Simulation summary

rhombohedral SmGeO in R3̄m by HSE06 hybrid DFT (remark: 4f levels left out) -> computed Eg^dir 1.84 eV, computed band gap with SOC 1.21 eV
orthorhombic Zn₂SnSiN₄ in Pmn2₁ by HSE06 hybrid DFT -> computed Eg^dir 2.59 eV
monoclinic Li₂ZrO₃ in C2/c by HSE06 hybrid DFT -> computed Eg^dir 5.98 eV
tetragonal CdZn₃S₄ in I4̄2m by HSE06 hybrid DFT -> computed Eg^dir 2.89 eV, ρ 4.27 g/cc, energy above the lowest-energy combination of other phases 10 meV per atom; vs experiment: Cd0.25Zn0.75S (alloy, P63mc): band gap = 3.2 eV (film, optical absorption)
monoclinic LiSn₂VO₆ in P2₁/c by r2SCAN+U -> computed Eg^dir 0.97 eV
rhombohedral KScO₂ in R3̄m by HSE06 hybrid DFT -> computed Eg^dir 5.90 eV
Sm3GaO6 in Cmc21 by HSE06 hybrid DFT (remark: 4f levels left out) -> computed Eg^dir 5.45 eV, computed band gap with SOC 5.29 eV
rhombohedral K₃GdI₃Cl₃ in R3 by HSE06 hybrid DFT -> computed Eg^dir 4.70 eV
rock-salt SrO in Fm-3m by r2SCAN0 -> computed Eg^dir 5.94 eV, ρ 5.08 g/cc, energy above the lowest-energy combination of other phases -839 meV per atom; vs experiment: smallest direct gap = 5.79 eV (at X, at an unstated temperature, by optical measurements, on a single crystal), density = 4.99 g/cm³ (rock salt, 300 K, X-ray density)
BiGeTe3 in P-31m by HSE06+D3 -> computed Eg^dir 0.43 eV, computed band gap with SOC 0.24 eV, ρ 7.04 g/cc, energy above the lowest-energy combination of other phases -5 meV per atom
CaTiGeO5 in P21/c by HSE06 hybrid DFT -> computed Eg^dir 4.87 eV, ρ 4.10 g/cc, energy above the lowest-energy combination of other phases -22 meV per atom
β-Ga₂O₃ in C2/m by HSE06 hybrid DFT -> computed Eg^dir 4.17 eV, computed band gap with SOC 4.17 eV, ρ 5.91 g/cc, energy above the lowest-energy combination of other phases -315 meV per atom; vs experiment: smallest direct gap = 4.9 eV (β, ARPES), band gap = 4.7 eV (beta (monoclinic), XPS O 1s energy loss), density = 5.95 g/cm³ (β)
tetragonal ZnSb₂ in P4₃2₁2 by HSE06 hybrid DFT -> computed Eg^dir 1.36 eV, computed band gap with SOC 1.26 eV, ρ 5.43 g/cc, energy above the lowest-energy combination of other phases 7 meV per atom
Sc2Te3 in P3m1 by HSE06 hybrid DFT -> computed Eg^dir 1.89 eV, computed band gap with SOC 0.69 eV
triclinic BaPdP₂O₇ in P1̄ by HSE06 hybrid DFT -> computed Eg^dir 3.61 eV, computed band gap with SOC 3.55 eV
monoclinic SnGe₄O₉ in C2 by HSE06 hybrid DFT -> computed Eg^dir 4.76 eV, computed band gap with SOC 4.63 eV
Ba3Sb2O8 in R-3m by HSE06 hybrid DFT -> computed Eg^dir 4.67 eV
brannerite-type ZnV2O6 in C2/m by r2SCAN meta-GGA -> computed Eg^dir 2.65 eV; vs experiment: smallest direct gap = 2.6 eV (powder, diffuse reflectance)
trigonal CaCd₂P₂ in P3̄m1 by HSE06 hybrid DFT -> computed Eg^dir 1.60 eV, computed band gap with SOC 1.58 eV, ρ 4.83 g/cc, energy above the lowest-energy combination of other phases -99 meV per atom; vs experiment: band gap = 1.58 eV (powder, photoluminescence), density = 4.87 g/cm³ (CaAl2Si2 type, X-ray density, X-ray diffraction)
tetragonal Sr₂AlO₃Br in P4/nmm by HSE06 hybrid DFT -> computed Eg^dir 5.78 eV, computed band gap with SOC 5.18 eV
rhombohedral Mg₃In₂S₆ in R3 by HSE06 hybrid DFT -> computed Eg^dir 2.69 eV, computed band gap with SOC 2.68 eV
trigonal RbAlMo₂O₈ in P3̄m1 by HSE06 hybrid DFT -> computed Eg^dir 5.41 eV
triclinic LaBN₂ in P1̄ by r2SCAN meta-GGA -> computed Eg^dir 2.65 eV
Ba(BF4)(PF6) in P-62m by HSE06 hybrid DFT -> computed Eg^dir 10.02 eV